First-principles data

Task: estimate the RPBE result for Hf2TiVN4 (Cmmm) (+2% biaxial strain in the (001) plane).
Answer: magnetization M 0.13 μ_B/atom

Q: What does MACE-MPA-0 (machine-learned potential) give for Cs2InYBr6 (Fm-3m) (on the lattice of Cs2NaYBr6) (remark: without LO-TO splitting)?
A: The maximum zone-center phonon frequency (no LO-TO splitting) is 199 cm⁻¹.

Task: estimate the GGA-PBEsol result for Zr$_4$HfO$_{10}$ (#166) (-1% (0001) biaxial strain).
Answer: lattice constant a 3.542 Å, unit cell dimension c 44.37 Å, crystallographic density D$_x$ 7.268 g cm⁻³, mean nearest-neighbour (NN) spacing 2.178 Å, minimum first-shell coordination distance d$_{min}$ of Hf 2.174 Å and maximum first-shell bond length around hafnium 2.195 Å

Q: What does PET-OMAD-S (machine-learned potential) give for Cd$_8$S$_7$Se (#156) (uniaxial [1$\bar{1}$00] strain of +4.5%, laterally clamped)?
A: The energy relative to the unstrained structure is 12.79 meV/atom and the tension-positive uniaxial stress is 3.560 GPa.

Q: What does PET-OMat-S (machine-learned potential) give for Fe$_2$Co$_2$PdNi$_3$ (#25)?
A: The volume per atom is 11.6 Å^3/atom.

Q: What does GGA-PBEsol give for zeta-diniobium pentoxide (uniaxial strain ε = -0.8% along [010])?
A: The lattice constant a is 12.81 Å, the lattice parameter b is 4.847 Å, the unit cell dimension c is 5.567 Å, the crystallographic density D$_x$ is 5.273 g cm⁻³, the mean nearest-neighbour (NN) spacing is 1.860 Å and the minimum first-shell coordination distance d$_{min}$ of O is 1.805 Å.
As measured, Nb2O5 (C2/c) has a = 12.73 Å (crystal structure determination, on the paper's own axes). As measured, unstrained Nb2O5 (B, C2/c) has a density of 5.29 g/cm³ (X-ray).

Task: estimate the LDA result for Th$_2$FeN$_3$ (#71).
Answer: volume per atom 13.4 Å^3/atom

Q: What does r²SCAN give for Mg$_3$Hf$_2$O$_7$ (#36) (+4.5% (001) biaxial strain)?
A: The lattice constant a is 19.32 Å, the lattice parameter b is 5.564 Å, the unit cell dimension c is 5.223 Å, the crystallographic density D$_x$ is 6.410 g cm⁻³, the mean nearest-neighbour (NN) spacing is 2.045 Å and the minimum first-shell coordination distance d$_{min}$ of Hf is 2.063 Å.

Task: estimate the GFN1-xTB (tight binding) result for TaW$_2$MoSe$_8$ (#25) (+1% (010) biaxial strain).
Answer: computed E$_{gap}$ 0.00 eV

Q: What does PET-MAD-S 1.6 (machine-learned potential) give for Li$_3$La (#225) (remark: without LO-TO splitting)?
A: The maximum zone-center phonon frequency (no LO-TO splitting) is 292 cm⁻¹.

Q: What does MACE-MPA-0 (machine-learned potential) give for RhAl$_2$ (#123)?
A: The volume per atom is 16.8 Å^3/atom.

Task: estimate the HSE06@PBE result for K$_4$ZnP$_2$ (#20).
Answer: computed E$_{gap}$ 1.82 eV

Q: What does PBEsol+D3(BJ) give for cubic cadmium difluoride?
A: The volume per atom is 12.8 Å^3/atom.
Experimentally, it has a volume of 13.03 Å³/atom (diffraction).

Q: What does PW91 give for Mg$_4$SSe$_3$ (#160)?
A: The computed E$_g$ (direct) is 2.628 eV.

Task: estimate the GGA-PBE result for Ti$_3$VC$_2$N$_2$ (#166) (uniaxial strain ε = +1.6% along [0001]).
Answer: ⟨ε$_⊥$⟩ -0.366 %

Task: estimate the rev-vdW-DF2 result for GePbC2 (P-6m2) (remark: doubtful).
Answer: computed E$_{gap}$ 0.00 eV

Task: estimate the GGA-PBE result for BaTi$_2$SnS$_6$ (#123).
Answer: crystallographic density D$_x$ 4.109 g cm⁻³, mean nearest-neighbour (NN) spacing 2.579 Å, lattice constant a 4.805 Å, unit cell dimension c 9.525 Å and ⟨d$_{NN}$⟩ (Ba site, 12-fold coordination) 3.434 Å

Task: estimate the GGA-PBE result for HfW$_2$TiO$_8$ (#35) (+1.5% (001) biaxial strain).
Answer: average DOS within approximately ±0.4 eV of the Fermi level 0.412 states/eV per atom, energy relative to the unstrained structure 5.161 meV/atom and mean in-plane stress σ$_∥$ (positive = tensile) 5.126 GPa

Q: What does r²SCAN give for SnGeSe$_4$ (#113)?
A: The formation enthalpy is -0.06 eV/atom.

Task: estimate the PBE+U result for CsCo$_2$NbO$_6$ (#31).
Answer: highest spin magnetic moment among all atomic sites 2.860 Bohr magnetons

Q: What does WC give for Cs5RbI6 (P2/m) (remark: without LO-TO splitting)?
A: The maximum zone-center phonon frequency (no LO-TO splitting) is 79 cm⁻¹.

Q: What does GGA-PBE give for MgCoO2 (Cm)?
A: The formation enthalpy is -1.65 eV/atom.

Task: estimate the revPBE result for PtNiGeSi (#31).
Answer: average DOS within approximately ±0.2 eV of the Fermi level 0.265 states/eV per atom

Task: estimate the GGA-PBE result for OsSnSe (#31).
Answer: m$_e$* 0.72 m_e

Q: What does LDA give for TaWCrP$_3$ (#156)?
A: The crystallographic density D$_x$ is 10.28 g cm⁻³, the mean nearest-neighbour (NN) spacing is 2.383 Å, the lattice constant a is 3.180 Å, the unit cell dimension c is 9.404 Å and the ⟨d$_{NN}$⟩ (Cr site, 6-fold coordination) is 2.307 Å.

Task: estimate the GGA-PBE result for an atomically thin sheet of WMo$_2$Re$_2$S$_{10}$ (under an in-plane biaxial strain of +3.6%).
Answer: electron affinity (EA) 4.53 eV

Task: estimate the GGA-PBE result for LaTi$_2$BiO$_6$ (#155).
Answer: formation enthalpy -2.60 eV/atom

Q: What does rVV10 give for Fe$_2$PdMn (#156) (-1% (0001) biaxial strain) (remark: not the ground state; doubtful)?
A: The volume per atom is 12.1 Å^3/atom.

Q: What does GGA-PBE give for InGaNSb (#25) (remark: without LO-TO splitting)?
A: The maximum zone-center phonon frequency (no LO-TO splitting) is 520 cm⁻¹.

Task: estimate the GGA-PBE result for InGa$_2$AlO$_6$ (#8) (-0.8% (001) biaxial strain).
Answer: m$_e$* 0.23 m_e

Q: What does GGA-PBE give for LiFePO4 (Pnma) (+1.6% biaxial strain in the (100) plane) (remark: not the ground state)?
A: The highest spin magnetic moment among all atomic sites is 3.604 Bohr magnetons, the energy relative to the unstrained structure is 2.449 meV/atom and the mean in-plane stress σ$_∥$ (positive = tensile) is 2.560 GPa.
As measured, unstrained LiFePO4 (olivine, orthorhombic, Pnma) has an ordered moment of 4.09 μB (for Fe, quoted from earlier work).

Task: estimate the GGA-PBE result for Al$_2$PBi (#160) (+1.5% (11$\bar{2}$0) biaxial strain).
Answer: average DOS within approximately ±0.2 eV of the Fermi level 0.063 states/eV per atom, energy relative to the unstrained structure 4.049 meV/atom and mean in-plane stress σ$_∥$ (positive = tensile) 1.601 GPa